{"formula": "RbTl3Ce2Se6", "sg": "C2/m", "xc": "r2SCAN+rVV10", "formation energy per atom [eV atom⁻¹]": -1.27}
{"formula": "Br1 Cl1 H1 Y1", "sg": "P-6m2, hexagonal", "xc": "r2SCAN+rVV10", "formation energy per atom [eV atom⁻¹]": -1.93}
{"formula": "Cs1 I6 K2 Tl3", "sg": "C2/m, monoclinic", "xc": "r2SCAN+rVV10", "formation energy per atom [eV atom⁻¹]": -1.20}
{"formula": "Mn4 Nb5 V1", "sg": "P4/mmm, tetragonal", "xc": "DFT (r2SCAN)", "formation energy per atom [eV atom⁻¹]": 0.03}
{"formula": "CaRh3Sb2", "sg": "C2/m", "xc": "DFT (r2SCAN)", "formation energy per atom [eV atom⁻¹]": -0.68}
{"formula": "Co3 Si7 Y3", "sg": "Amm2, orthorhombic", "xc": "DFT (r2SCAN)", "formation energy per atom [eV atom⁻¹]": -0.69}
{"formula": "Cl2 F6 K1 Os1", "sg": "Pmmn, orthorhombic", "xc": "r2SCAN+rVV10", "formation energy per atom [eV atom⁻¹]": -1.90}
{"formula": "Zr4C2SbP", "sg": "P-6m2", "xc": "DFT (r2SCAN)", "formation energy per atom [eV atom⁻¹]": -1.07}
{"formula": "Al2 Pd8 Ti1", "sg": "C2/m, monoclinic", "xc": "DFT (r2SCAN)", "formation energy per atom [eV atom⁻¹]": -0.65}
{"formula": "Ca3 Na1 O6 Sb1", "sg": "R-3c, rhombohedral", "xc": "DFT (r2SCAN)", "formation energy per atom [eV atom⁻¹]": -2.61}
{"formula": "Ho4 In1 Ir1", "sg": "F-43m, cubic", "xc": "DFT (r2SCAN)", "formation energy per atom [eV atom⁻¹]": -0.70}
{"formula": "C10H6AgNO2", "sg": "P-1", "xc": "r2SCAN+rVV10", "formation energy per atom [eV atom⁻¹]": -0.15}
{"formula": "Ge2 Ir1 Nd1", "sg": "Immm, orthorhombic", "xc": "DFT (r2SCAN)", "formation energy per atom [eV atom⁻¹]": -0.87}
{"formula": "C13H15ClN2O4", "sg": "P-1, triclinic", "xc": "r2SCAN+rVV10", "formation energy per atom [eV atom⁻¹]": -0.24}
{"formula": "N2 Sm1 Tb1", "sg": "R-3m, rhombohedral", "xc": "DFT (r2SCAN)", "formation energy per atom [eV atom⁻¹]": -1.84}
{"formula": "nickel orthotellurate", "sg": "R-3, rhombohedral", "observed": "Ni3TeO6 (R3): formation enthalpy -1.311 eV/atom (powder, 298 K, transpiration vapour pressure)", "xc": "r2SCAN+U", "formation energy per atom [eV atom⁻¹]": -1.22}
{"formula": "In4 Mg1 Pt1", "sg": "Cmcm, orthorhombic", "xc": "DFT (r2SCAN)", "formation energy per atom [eV atom⁻¹]": -0.34}
{"formula": "Bi1 Pd8 Te2", "sg": "Cm, monoclinic", "xc": "DFT (r2SCAN)", "formation energy per atom [eV atom⁻¹]": -0.27}
{"formula": "O2 Sn3 Sr9", "sg": "P-3m1, trigonal", "xc": "DFT (r2SCAN)", "formation energy per atom [eV atom⁻¹]": -1.32}
{"formula": "Ga1 Mg1 Nb1 Os1", "sg": "F-43m, cubic", "xc": "DFT (r2SCAN)", "formation energy per atom [eV atom⁻¹]": -0.27}
{"formula": "SmNiO3", "sg": "Pnma", "xc": "r2SCAN+U", "formation energy per atom [eV atom⁻¹]": -2.48}
{"formula": "Tm2Co12P7", "sg": "P-6", "xc": "DFT (r2SCAN)", "formation energy per atom [eV atom⁻¹]": -0.75}
{"formula": "Cu2 Fe7 Y3", "sg": "R-3m, rhombohedral", "xc": "DFT (r2SCAN)", "formation energy per atom [eV atom⁻¹]": 0.02}
{"formula": "Ba2 Si1 Zn5", "sg": "Cmcm, orthorhombic", "xc": "DFT (r2SCAN)", "formation energy per atom [eV atom⁻¹]": -0.23}
{"formula": "Cr2 Rh1 V3", "sg": "P4/mmm, tetragonal", "xc": "DFT (r2SCAN)", "formation energy per atom [eV atom⁻¹]": -0.17}
{"formula": "B6 Fe21 Ti2", "sg": "Fm-3m, cubic", "xc": "DFT (r2SCAN)", "formation energy per atom [eV atom⁻¹]": -0.21}
{"formula": "Sr2MnAs2", "sg": "Cmc21", "xc": "r2SCAN+rVV10", "formation energy per atom [eV atom⁻¹]": -1.16}
{"formula": "Ga1 Ge3 Ir4 Y2", "sg": "P-4m2, tetragonal", "xc": "DFT (r2SCAN)", "formation energy per atom [eV atom⁻¹]": -0.85}
{"formula": "La2 Mn1 O6 Zn1", "sg": "R-3, rhombohedral", "xc": "r2SCAN+U", "formation energy per atom [eV atom⁻¹]": -2.91}
{"formula": "Co1 Ga5 Zr3", "sg": "P-62m, hexagonal", "xc": "DFT (r2SCAN)", "formation energy per atom [eV atom⁻¹]": -0.62}
{"formula": "L12 triiron aluminide", "observed": "Fe3Al (Fm-3m): formation enthalpy -78 kJ/mol (assessed experimental data)", "xc": "DFT (r2SCAN)", "formation energy per atom [eV atom⁻¹]": -0.17}
{"formula": "Ti1 Zn1", "sg": "P4/mmm, tetragonal", "xc": "DFT (r2SCAN)", "formation energy per atom [eV atom⁻¹]": -0.26}